DFT results

Formula & Symmetry & System & Functional & Remark & Result & measured \\
\hline
cubic InCu$_2$Mn & No. 225 & (110) surface plane, t$_{film}$ = 4.3 Å & DFT-PBEsol & - & total magnetic moment per atom 1.0 μB per atom & - \\
Sm3AlC & Pm-3m & - & hybrid DFT (HSE06) & - & D(E) averaged from about 0.4 eV below to about 0.4 eV above E$_F$ 0.510 states/eV per atom; spin polarization near the Fermi level -4.03 %; max. atomic spin moment m$_s$ 5.012 Bohr magnetons & - \\
tetragonal CoTiSi & No. 129 & - & mBEEF & - & D(E) averaged from about 0.4 eV below to about 0.4 eV above E$_F$ 0.615 states/eV per atom & - \\
rhombohedral ordered GaSe$_{0.5}$S$_{0.5}$ & No. 160 & neutral point defect $\mathrm{V_{S}}$, supercell of 28 atoms & HSE06@PBE & - & computed largest spacing between adjacent energy levels near the Fermi level 1.302 eV; computed energy gap between occupied and unoccupied states 1.302 eV & - \\
trigonal CdPb$_2$Te$_3$ & No. 164 & neutral point defect $\mathrm{V_{Te}}$ (next to 3 Cd and 3 Pb), supercell of 24 atoms & DFT-PBEsol & - & computed largest spacing between adjacent energy levels near the Fermi level 0.216 eV; computed energy gap between occupied and unoccupied states 0.000 eV & - \\
ferroelectric LiTaO3 & R3c & Sc substituting for Li, 1 in 8 & DFT (r2SCAN) & doubtful: the moment doesn't fit the electron count, so bands are partly filled on this k-mesh & net spin magnetic moment per cell 0.724 Bohr magnetons; max. atomic spin moment m$_s$ 0.100 Bohr magnetons & - \\
trigonal CaBaLi$_2$P$_2$ & No. 164 & - & DFT-PBEsol & - & E$_f$ -1.0 eV per atom & - \\
delafossite InAgO$_2$ & No. 166 & point defect $\mathrm{Sb_{In}}$, 1-in-7 replacement & DD-RSH-CAM & - & computed largest spacing between adjacent energy levels near the Fermi level 1.265 eV; computed energy gap between occupied and unoccupied states 1.265 eV & undoped InAgO2 (R-3m): optical gap 1.9 eV (optical onset) \\
monoclinic Ga$_6$In$_2$Se$_7$S & No. 8 & free-standing 2D crystal, 2L & PET-OMat-S+D3(BJ) (machine-learned potential) & - & cleaving energy 0.3 J/m2 & - \\
monoclinic Ag$_3$Pd$_2$Ni$_3$ & No. 5 & - & MACE-MPA-0 (machine-learned potential) & - & v$_t$ (polycrystal) 2.125 km s⁻¹; Debye temperature derived from elastic moduli 289.5 K & - \\
AlRh$_2$Nb & - & film with its surfaces parallel to the (110) planes, about 8 Å thick, with tin in place of the outermost aluminum & BEEF-vdW & - & work function φ 4.5 eV & - \\
PtCu5 & C2/m & - & DFT-PBEsol & - & computed band gap 0.0 eV & - \\
NaSr2RuO6 & P21/c & neutral Ru vacancy, 40-atom cell, from the pure elements & DFT (r2SCAN) & - & energy of formation 11.5 eV & - \\
orthorhombic SnNb & No. 63 & (001) surface plane, t$_{film}$ = 17.7 Å & r2SCAN+D3(BJ) & - & surface formation energy 2.2 J/m2 & - \\
Au2Pd3Sn2 & C2/m & (100) surface, 9.0 Å film & DFT (r2SCAN) & - & ⟨d$_{NN}$⟩ 2.676 Å; separation of the film's two opposite outermost atomic planes 7.543 Å; shortest interatomic distance 2.539 Å & - \\
In3Se & R-3m & (11-20) surface, 7.8 Å film & vdW-DF3-opt1 & doubtful: it includes the strain energy of another functional's geometry & surface formation energy 0.5 J/m2 & - \\
tetragonal HfNiP$_2$ & No. 129 & point defect $\mathrm{Co_{Ni}}$, 1-in-8 replacement & DFT-PBEsol & - & substitution energy E$_{sub}$ 0.2 eV & - \\
alpha-cristobalite GeO$_2$ & - & point defect $\mathrm{P_{Ge}}$, 1-in-8 replacement & optB88-vdW+U & - & computed largest spacing between adjacent energy levels near the Fermi level 3.386 eV; computed energy gap between occupied and unoccupied states 0.000 eV & undoped GeO2 (rutile, P42/mnm): band gap 4.6 eV (single crystal, spectroscopic ellipsometry) \\
orthorhombic In$_2$CuCa & No. 63 & (010) surface plane, t$_{film}$ = 5.3 Å & vdW-DF3-opt1 & - & work function φ 3.3 eV & - \\
tetragonal MgCaK$_2$As$_2$ & No. 115 & - & hybrid DFT (HSE06) & - & computed largest spacing between adjacent energy levels near the Fermi level 1.881 eV; computed energy gap between occupied and unoccupied states 1.881 eV & - \\
tetragonal Zn$_2$Pd$_2$Ca & No. 127 & point defect $\mathrm{Pt_{Pd}}$, 1-in-12 replacement & PET-OMat-S (machine-learned potential) & - & substitution energy E$_{sub}$ -0.3 eV & - \\
monoclinic RhTeBr & No. 11 & free-standing 2D crystal, 4L & HSE12s & - & computed E$_g$^dir 1.594 eV & - \\
θ-MnN & - & point defect $\mathrm{Cd_{Mn}}$, 1-in-16 replacement & r2SCAN+rVV10 & - & D(E) averaged from about 0.4 eV below to about 0.4 eV above E$_F$ 0.275 states/eV per atom; spin polarization near the Fermi level 3.55 %; net spin magnetic moment per cell 4.55 Bohr magnetons; max. atomic spin moment m$_s$ 3.538 Bohr magnetons & - \\
trigonal Zn$_2$LaBaSi$_2$ & No. 164 & (11$\bar{2}$0) surface plane, t$_{film}$ = 4.2 Å & hybrid DFT (HSE06) & - & D(E) averaged from about 0.2 eV below to about 0.2 eV above E$_F$ 0.585 states/eV per atom & - \\